Calculated properties

Q: What does revPBE+D3 give for CsSmCdSe3 (space group Cmcm)?
A: The ΔEf is -1.3 eV atom⁻¹.

Task: estimate the PBE+D3 result for NaIn(TeO3)2 (space group Pbca).
Answer: volume per atom 15 Å3/atom
Experiment gives NaIn(TeO3)2 (Pbca) a volume of 14.96 Å³/atom (298 K, diffraction).

Q: What does HSEsol give for CsYZnSe3 (space group Cmcm, orthorhombic)?
A: The volume per atom is 29 Å3/atom.
In the lab, it shows a volume of 29.82 Å³/atom (153 K, diffraction).

Task: estimate the r²SCANh result for LaNi12B6 (space group Cmc2_1, orthorhombic).
Answer: site-resolved spin magnetic moment of Ni 0.09 μ_B